crystal; space group; system; functional; remark; result; lab value
Hf-Ru-Ir-Al compound HfRuIrAl; F-43m, No. 216; -; r2SCAN; without LO-TO splitting; highest-frequency Γ mode without LO–TO splitting 286 cm⁻¹; -
calcium titanate-type magnesium aluminium oxide; -; -; GW (G₀W₀@r2SCAN); -; computed band gap 8.3 eV; -
ordered CdSiP0.5Sb0.5As; C2, No. 5; ε_[010] = +1%, uniaxial; PET-MAD-S 1.6 (machine-learned potential); -; volume per atom 25 Å³/atom; -
cobalt aluminum silicide (Co2Al2Si); P-3m1, No. 164; -; vdW-DF3-opt2; -; volume per atom 13 Å³/atom; -
gold copper bromide (AuCuBr6); R-3, No. 148; -; SG4; -; computed band gap 0.0 eV; -
gold indium silver antimonide (AuIn2Ag2Sb); R-3m, No. 166; -; PET-OMAD-S (machine-learned potential); -; min. optical phonon freq. at Γ (imag. as negative) 20.90 cm⁻¹; -
rubidium sodium titanium selenide (Rb2Na2TiSe4); C222, No. 21; -; r2SCAN; -; "directionally averaged hole effective mass (harmonic mean) 1.330 mₑ; maximum phonon frequency at Γ (simulation cell) 346.9 cm⁻¹"; -
AsTeCl; P63mc, No. 186; -; rev-vdW-DF2; -; volume per atom 27 Å³/atom; -
ZrRhP; F-43m; -; PBEsol; -; "C44 75.03 GPa; Poisson's ratio ν_H in the Hill approximation 0.342; longitudinal sound velocity v_l (polycrystalline) 5.981 km/s; aggregate shear-wave velocity V_S 2.934 km/s; elastic-constant Debye temperature T_D 379.5 K"; -
sodium aluminum selenide (NaAlSe2); R-3m, No. 166; -; PBEsol; -; "directionally averaged hole effective mass (harmonic mean) 0.530 mₑ; modulus of rigidity (Hill average) 33.42 GPa; aggregate Young's modulus Y (VRH) 82.44 GPa; C11 115.2 GPa; C12 33.22 GPa"; -
CuS; F-43m; -; OFR2; -; volume per atom 17 Å³/atom; CuS (P63/mmc): volume = 16.97 Å³/atom (diffraction)
ZnS; R3m; -; HSE06; -; computed band gap 3.4 eV; ZnS (phase not stated): band gap = 3.6 eV (300 K)
Ni-In compound Ni3In; Pm-3m, No. 221; ε_[001] = +2.4%, uniaxial; PBEsol; -; "electronic DOS in a window of about ±0.2 eV centered on the Fermi energy 1.048 states/eV per atom; average electron speed at the Fermi level 2.275 10⁵ m/s; near-E_F spin polarization -46.10 %; largest local spin magnetic moment μ_spin 0.253 Bohr magnetons; strain-induced change in total energy 2.595 meV/atom; uniaxial stress σ (positive in tension) 2.858 GPa"; -
Ru-Pt compound Ru2Pt; I4/mmm, No. 139; -; HSE03+SOC; -; "electronic DOS in a window of about ±0.2 eV centered on the Fermi energy 0.723 states/eV per atom; average electron speed at the Fermi level 6.184 10⁵ m/s"; -
Mn3Pb; Pm-3m; -; r2SCAN+rVV10; not the ground state; enthalpy of formation 0.2 eV per atom; -
VW; Pm-3m; -; RPA@r2SCAN; -; enthalpy of formation 0.0 eV per atom; -
ordered Hf0.5Ti1.5N; Amm2, No. 38; -; r2SCAN; -; computed band gap 0.0 eV; -
manganese gallium silicide (Mn2GaSi); P4/mmm, No. 123; -; optPBE-vdW; -; "electronic DOS in a window of about ±0.2 eV centered on the Fermi energy 0.637 states/eV per atom; average electron speed at the Fermi level 3.646 10⁵ m/s; near-E_F spin polarization -41.04 %; largest local spin magnetic moment μ_spin 2.130 Bohr magnetons"; -
silver strontium antimonide (Ag4SrSb2); R-3m, No. 166; -; HISS; -; volume per atom 24 Å³/atom; volume = 23.19 Å³/atom (295 K, diffraction)
MoGeSi; C2/c, No. 15; -; PET-OMat-S (machine-learned potential); without LO-TO splitting; highest-frequency Γ mode without LO–TO splitting 383 cm⁻¹; -
MgCd2SeSTe; Cm; -; PET-OMat-S+D3(BJ) (machine-learned potential); without LO-TO splitting; highest-frequency Γ mode without LO–TO splitting 341 cm⁻¹; -
strontium chromium niobium oxide (Sr2CrNbO6); C2/m, No. 12; uniaxial ε_[010] = +3%, ε_⊥ = 0; BEEF-vdW; not the ground state; magnetic moment per atom 0.3 Bohr magnetons per atom; -
ordered Mg0.8Zn0.2O; C2/m, No. 12; -; r2SCAN; -; "directionally averaged lattice thermal conductivity κ_L at 300 K 16.92 W/(m·K); average lattice thermal conductivity of the isotopically pure crystal at 300 K 17.62 W/(m·K)"; -
lanthanum nickel germanide (LaNi2Ge2); I4/mmm, No. 139; -; SCAN+rVV10; -; electronic DOS in a window of about ±0.2 eV centered on the Fermi energy 0.763 states/eV per atom; -